crystal, symmetry, case, method, result, expt.
antifluorite Li2Se, Fm-3m, at 1.5 GPa, PW91, CBM effective mass 0.37 m_e, -
Cu3Au-type PtCu3, -, at a pressure of 4.5 GPa, PET-OMAD-S (machine-learned potential), cell volume per atom 12 Å3/atom, -
bcc Ba, -, "ε_[111] = -1.2%, uniaxial", DFT-PBEsol, ρ0λ within the basal plane 22.36 10⁻¹⁶ Ω m²; ρ0λ along c 22.28 10⁻¹⁶ Ω m²; energy difference ΔE with respect to the unstrained lattice 0.662 meV per atom; axial stress under uniaxial loading (tensile positive) -0.301 GPa, -
rock-salt SrS, Fm-3m, -1.2% uniaxial strain along [111], DFT (LDA), cell volume per atom 26 Å3/atom, unstrained SrS (Fm-3m): volume = 27.26 Å³/atom (diffraction)
NbMoCo6, P-6m2, -, DFT-PBEsol, electronic DOS in a window of about ±0.2 eV centered on the Fermi energy 0.968 states/eV per atom; GH 142.8 GPa; isotropic Young's modulus in the Voigt–Reuss–Hill (VRH) scheme 366.4 GPa; elastic stiffness c11 477.6 GPa; elastic stiffness c12 192.5 GPa; elastic stiffness c13 163.5 GPa, -
zinc-blende CdSe, F-43m, at a pressure of 3 GPa, GW (G0W0 from PBE), computed minimum direct energy gap 1.414 eV, "CdSe (sphalerite, F-43m) at ambient pressure: band gap = 1.7 eV (300 K, direct)"
B11 ZrAg, P4/nmm, -, DFT-PBEsol, bulk modulus B0 121 GPa, -
CsCl-type RhAl, -, "ε_[111] = -1%, uniaxial", PET-OMAD-S (machine-learned potential), energy difference ΔE with respect to the unstrained lattice 1.204 meV per atom; axial stress under uniaxial loading (tensile positive) -2.978 GPa, -